Computed values

Task: estimate the optB88-vdW result for NaBaZrTaO6 (space group F-43m).
Answer: ΔH_f -3.3 eV per atom

Q: What does SevenNet-l3i5 (machine-learned potential) give for Na6SiO (space group P-6m2)?
A: The ΔH_f is -0.2 eV per atom.

Q: What does TPSS give for CaInNH2 (space group P-6m2) (remark: doubtful: it includes the strain energy of another functional's geometry)?
A: The ΔH_f is 0.1 eV per atom.

Task: estimate the r2SCAN+rVV10 result for Pb3Mg2S4Se (space group Imm2) (remark: doubtful: it includes the strain energy of another functional's geometry).
Answer: ΔH_f -1.0 eV per atom

Q: What does DFT-PBEsol give for CdAgN (space group P-6m2)?
A: The ΔH_f is 0.6 eV per atom.

Task: estimate the PW91 result for HfTiV2O8 (space group P2) (remark: doubtful: it includes the strain energy of another functional's geometry).
Answer: ΔH_f -2.9 eV per atom

Q: What does MACE-MPA-0 (machine-learned potential) give for Zr2Ba3Te7 (space group I4/mmm)?
A: The ΔH_f is -1.3 eV per atom.

Q: What does MACE-MPA-0 (machine-learned potential) give for ScCo6AsP3 (space group P-6m2)?
A: The ΔH_f is -0.7 eV per atom.

Task: estimate the r2SCAN+D3(BJ) result for CuAu-ordered Ga2AsSb (space group P-4m2).
Answer: ΔH_f -0.3 eV per atom

Task: estimate the SevenNet-0 (machine-learned potential) result for K2TaNbO6 (space group R3m).
Answer: ΔH_f -2.6 eV per atom

Q: What does PET-OMat-S (machine-learned potential) give for VLi3S4 (space group P-43m)?
A: The ΔH_f is -1.1 eV per atom.

Task: estimate the SevenNet-0 (machine-learned potential) result for NbNi (space group P-6m2).
Answer: ΔH_f 0.1 eV per atom
Experimentally, Nb6.5Ni6.5 (alloy, R-3m) has a formation enthalpy of -293.8 kJ/mol (calorimetry).

Task: estimate the PBE+U result for Cr2LaBa3O8 (space group Amm2).
Answer: ΔH_f -2.9 eV per atom

Task: estimate the SevenNet-l3i5 (machine-learned potential) result for Pb2SnSe2Te (space group P-3m1).
Answer: ΔH_f -0.5 eV per atom

Task: estimate the DFT-PBEsol result for TeSe (space group I4/mmm).
Answer: ΔH_f 0.0 eV per atom

Task: estimate the DFT-PBE result for PbCu2O2 (space group C2/c).
Answer: ΔH_f -0.7 eV per atom

Task: estimate the DFT (LDA) result for ScYAl2N4 (space group P4/mmm) (remark: doubtful: it includes the strain energy of another functional's geometry).
Answer: ΔH_f -1.6 eV per atom

Q: What does DFT-r2SCAN give for ordered Hf0.5Ti0.5S2 (space group P-4m2)?
A: The ΔH_f is -1.3 eV per atom.

Task: estimate the PET-OMat-S (machine-learned potential) result for NiHfGeSi (space group Pm).
Answer: ΔH_f -0.3 eV per atom

Task: estimate the DFT (LDA) result for Cu2MgS2 (space group P-4m2).
Answer: ΔH_f -0.7 eV per atom

Task: estimate the MS2 result for InBPAs (space group R3m) (remark: doubtful: it includes the strain energy of another functional's geometry).
Answer: ΔH_f 0.3 eV per atom

Q: What does DFT-PBE give for CuNi (space group P4/nmm) (remark: doubtful: it includes the strain energy of another functional's geometry)?
A: The ΔH_f is 0.0 eV per atom.

Task: estimate the WC result for ordered Hf0.25Zr0.75O2 (space group Pmm2) (remark: doubtful: it includes the strain energy of another functional's geometry).
Answer: ΔH_f -3.5 eV per atom

Q: What does DFT (LDA) give for Nb2O5 (space group Pbam) (remark: doubtful: it includes the strain energy of another functional's geometry)?
A: The ΔH_f is -2.9 eV per atom.
Experimentally, Nb2O5 (phase not stated) has a formation enthalpy of -1903.3 kJ/mol.